Calculated properties

r2SCAN+DMFT on the frontier bands at 600 K, paramagnetic gives Y2Cr2O7 [I41/a] (bands: r2scan, kelvin: 600) an Eg (paramagnetic, frontier-band DMFT) of 1.2 eV and a long-lived μ_loc (DMFT, frontier bands) of 2 μB.
r2SCAN+DMFT on the frontier bands at 600 K, paramagnetic predicts that orthorhombic Cr1 Nd1 O3 [Pnma, No. 62] (remark: 4f levels left out; 4f moments left out) has an Eg (paramagnetic, frontier-band DMFT) of 3.7 eV and a long-lived μ_loc (DMFT, frontier bands) of 3 μB. As measured, it has an optical gap of 3.1 eV (at room temperature, from a Tauc plot of absorption, on a polycrystal).